DFT results

Formula	Symmetry	Case	Method	Remark	Result	lab value
TlBiSSe	R3m, No. 160	Cd atom occupying a Tl lattice site, 1 in 7	DFT (r2SCAN)	-	calculated widest gap near the Fermi level 0.584 eV; calculated gap between filled and empty levels 0.000 eV	undoped TlBiSSe (trigonal layered, hexagonal setting, S/Se disordered, R-3m): band gap 0.03 eV (2 K, infrared magneto-transmission)
NaLaTl2I6	R3, No. 146	Li atom occupying a Na lattice site, 1 in 4	hybrid DFT (HSE06)	-	calculated widest gap near the Fermi level 4.138 eV; calculated gap between filled and empty levels 4.138 eV	-
Zn7S5Te2	P1, No. 1	-	hybrid DFT (HSE06)	-	calculated widest gap near the Fermi level 1.921 eV; calculated gap between filled and empty levels 1.921 eV	-
SnSi6	C2/m, No. 12	-	hybrid DFT (HSE06)	-	calculated widest gap near the Fermi level 0.303 eV; calculated gap between filled and empty levels 0.303 eV	-
PtTeCl2	P21/m, No. 11	-	DFT (r2SCAN)	-	calculated widest gap near the Fermi level 1.627 eV; calculated gap between filled and empty levels 1.627 eV	-
LiTaO3	Cmcm, No. 63	-	HSE06@PBE	-	calculated widest gap near the Fermi level 5.588 eV; calculated gap between filled and empty levels 5.588 eV	LiTaO3 (R3c): band gap 4.7 eV
PbBiVO5	P-1, No. 2	-	mTASK	-	calculated widest gap near the Fermi level 3.729 eV; calculated gap between filled and empty levels 3.729 eV	-
K2CrOF5	Cmcm, No. 63	S atom occupying a F lattice site (site 2 of 3), 10% S	DFT (PBEsol)	doubtful	calculated widest gap near the Fermi level 0.590 eV	-
BaAl4O7	C2/c	-	EV93	-	calculated widest gap near the Fermi level 4.397 eV; calculated gap between filled and empty levels 4.397 eV	-
Al2SnTe	I-42d	Sb substituting for Sn, 1 in 8	DFT (r2SCAN)	-	calculated widest gap near the Fermi level 1.296 eV; calculated gap between filled and empty levels 0.000 eV	-
In3P2O8	I-43d	-	M05-2X	-	calculated widest gap near the Fermi level 7.344 eV; calculated gap between filled and empty levels 7.344 eV	-
Cd2HgTe3	P3m1, No. 156	Zn atom occupying a Cd lattice site (site 4 of 4), 1 in 12	DFT (r2SCAN)	-	calculated widest gap near the Fermi level 0.392 eV; calculated gap between filled and empty levels 0.392 eV	-
Cd4HgZnSe6	P3m1, No. 156	Ag atom occupying a Cd lattice site (site 3 of 4), 1 in 16	hybrid DFT (HSE06)	doubtful: a missing or small moment may come from starting with too little spin, or none	calculated widest gap near the Fermi level 0.935 eV; calculated gap between filled and empty levels 0.000 eV; net spin moment of the cell 0.000 μB; largest spin moment on one atom 0.000 μB	-
Sb2SSe2	R3m	-	optB86b-vdW	-	calculated widest gap near the Fermi level 0.380 eV; calculated gap between filled and empty levels 0.380 eV	Sb2SSe2 (alloy, Pnma): band gap 1.25 eV (nanostructure, optical absorption)
fergusonite LuTaO4	C2/c, No. 15	-	RS-DDH	-	calculated widest gap near the Fermi level 6.047 eV; calculated gap between filled and empty levels 6.047 eV	-
BaSi4O9	P-6c2, No. 188	In atom occupying a Si lattice site (6-fold site), 1 in 8	DFT (r2SCAN)	-	calculated widest gap near the Fermi level 4.953 eV; calculated gap between filled and empty levels 0.000 eV	-